## B5P2AsBi2 (P1, no. 1)
r2SCAN meta-GGA results
electron effective mass m*: 0.27 m0

## CaAg5F8 (I-4, no. 82), Au_Ag (4-fold site), 1 of 10 replaced
HSE06 hybrid DFT results
remark: doubtful: the cell isn't fully relaxed
substitutional energy: -0.44 eV

## Ru4CoAl5 (P4/mmm), (110) surface, 4.2 Å film
HSE06 hybrid DFT results
remark: doubtful: it includes the strain energy of another functional's geometry
E_surf: 2.35 J/m2

## Mg2AuAg (Fm-3m), (110) surface, 13.9 Å film
TM results
mean density of states in a window of roughly ±0.2 eV centred on EF: 0.334 states/eV per atom

## TiNiSi (P-62m, no. 189), (10-10) facet, 5.2 Å thick film
BEEF-vdW results
mean density of states in a window of roughly ±0.2 eV centred on EF: 1.204 states/eV per atom

## Fr4OCl2 (I4/mmm, no. 139), (100) facet, 14.5 Å thick film
r2SCAN+D4 results
E_surf: 0.13 J/m2

## Sc5Ir3 (P-1, no. 2)
GGA-PBEsol results
mean density of states in a window of roughly ±0.4 eV centred on EF: 0.752 states/eV per atom

## Sc2AgGa2 (C2/m, no. 12), (010) facet, 4.2 Å thick film
rMS-RPBEl results
electron work function: 3.69 eV

## RuCo2Ni3Al6 (P2/m, no. 10), In_Al (site 2 of 3), 4.17% In substitution
HISS results
mean density of states in a window of roughly ±0.4 eV centred on EF: 0.235 states/eV per atom
spin polarization around the Fermi energy: 3.74 %
net spin magnetisation per cell: 10.21 μ_B
largest single-site spin moment (m_max): 1.486 μ_B

## RbLiZnSe2 (I-4m2, no. 119)
PET-OMAD-S (machine-learned potential) results
modulus of rigidity (Hill average): 17.32 GPa
Young's modulus (Voigt–Reuss–Hill average): 42.81 GPa
second-order elastic constant C11: 65.71 GPa
second-order elastic constant C12: 8.38 GPa
second-order elastic constant C13: 14.71 GPa
second-order elastic constant C33: 40.14 GPa

## CdSnO3 (P21/m, no. 11)
GGA-PBEsol results
compression modulus: 109 GPa
experimental value: CdSnO3 (phase not stated): bulk modulus 185 GPa

## Sc4GeS3, (100) thin film, approx. thickness 8 Å, In instead of the outermost Sc
HSE06 hybrid DFT results
theoretical bandgap energy: 0.00 eV

## Ag2Cu3NiSn2 (Pmm2), neutral Cu-on-Sn antisite (site 1 of 2), 32-atom cell
r2SCAN meta-GGA results
mean outward relaxation of the nearest neighbours around the defect: -0.104 Å
greatest distance moved by any host atom: 0.250 Å

## Ta3TiC2Sn2 (P3m1, no. 156)
GGA-PBEsol results
wavenumber of the lowest-lying optical phonon at the Brillouin zone centre (negative if imaginary): 60.93 1/cm

## CoAl (P213, no. 198)
GGA-PBEsol results
Poisson's ratio νH in the Hill approximation: 0.280
polycrystalline longitudinal sound velocity: 7.050 km s⁻¹
transverse acoustic velocity vT in polycrystalline form: 3.897 km s⁻¹
elastic-constant Debye temperature TD: 568.8 K
experimental value: CoAl (Pm-3m): Debye temperature 630 K (calorimetric, adiabatic low-temperature calorimetry)

## perovskite ZnGeO3 (Pnma, no. 62), Co_Ge, 1 of 8 replaced
GGA-PBEsol results
net spin magnetisation per cell: 1 μ_B
largest single-site spin moment (m_max): 0.672 μ_B